Computed values

- Nb6CuAsP in P-6, +1.2% biaxial strain in the (0001) plane: PET-MAD-S 1.6 (machine-learned potential) cell volume per atom 17 Å³ per atom
- rocksalt zinc(II) oxide, +1.5% uniaxial strain along [001]: PBEsol cell volume per atom 10 Å³ per atom [measured: unstrained ZnO (P63mc): volume = 11.90 Å³/atom (293 K, diffraction)]
- CB4Cl6O in R3m, at 1 GPa: rVV10 cell volume per atom 19 Å³ per atom [measured: CB4Cl6O (R3m) at ambient pressure: volume = 22.69 Å³/atom (292 K, diffraction)]
- Lu<sub>2</sub>Zn<sub>3</sub>Si in Fmmm, No. 69: r2SCAN cell volume per atom 18 Å³ per atom
- C<sub>10</sub>H<sub>16</sub>N<sub>4</sub>O<sub>4</sub> in P2<sub>1</sub>/c, No. 14, at 3 GPa: optPBE-vdW cell volume per atom 8 Å³ per atom [measured: C10H16N4O4 (P21/c) at ambient pressure: volume = 9.47 Å³/atom (100 K, diffraction)]
- ordered Hg<sub>0.6</sub>Zn<sub>0.4</sub>S<sub>0.2</sub>Te<sub>0.8</sub> in R3m, No. 160: PET-OMAD-S (machine-learned potential) cell volume per atom 30 Å³ per atom
- AgCdInSe<sub>3</sub> in Cc, No. 9: SevenNet-l3i5+D3(BJ) (machine-learned potential) cell volume per atom 28 Å³ per atom
- Lu4FeMg3 in P4/mmm: GAM (remark: doubtful: it relaxed to a cell whose proportions differ from the given one's by over 8%) cell volume per atom 24 Å³ per atom